{"compound": "potassium diiodoaurate(I)", "space_group": "P6_3/mmc", "method": "HSE06", "volume [Å³/atom]": 56.7}
{"compound": "lithium hexafluorogermanate", "space_group": "P-31m", "method": "r2SCAN", "volume [Å³/atom]": 9.6, "observed": "Li2GeF6 (P321): volume = 10.48 Å³/atom (diffraction)"}
{"compound": "SiSSe", "space_group": "Ima2", "system": "-1% biaxial strain in the (010) plane", "method": "PET-OMAD-S+D3(BJ) (machine-learned potential)", "remark": "doubtful: it relaxed to a cell whose proportions differ from the given one's by over 8%", "volume [Å³/atom]": 23.5}
{"compound": "magnesium selenide", "space_group": "I-4m2", "method": "PBEsol", "volume [Å³/atom]": 26.2}
{"compound": "scheelite-type lutetium vanadate", "space_group": "I4_1/a", "system": "+1% biaxial strain in the (110) plane", "method": "PBEsol", "volume [Å³/atom]": 11.3, "observed": "unstrained LuVO4 (I41/amd): volume = 12.80 Å³/atom (298 K, diffraction)"}
{"compound": "ordered MgGa1.5Al0.5O4", "space_group": "R3m", "system": "-2.25% biaxial strain in the (0001) plane", "method": "PET-OMAD-S (machine-learned potential)", "volume [Å³/atom]": 9.8}
{"compound": "ordered SrPdAuSi0.5Ge1.5", "space_group": "C2", "method": "LDA", "volume [Å³/atom]": 19.4}
{"compound": "NaAcSbH", "space_group": "P-6m2", "method": "PBEsol", "volume [Å³/atom]": 22.8}